Computed values

With DFT-PBE, we obtain for ZnCdS2 in P-4m2 a volume of 23.0 Å³ per atom. In the lab, Ir (Fm-3m) shows a volume of 14.15 Å³/atom (diffraction). With SCAN, we obtain for fcc Ir a volume of 13.8 Å³ per atom.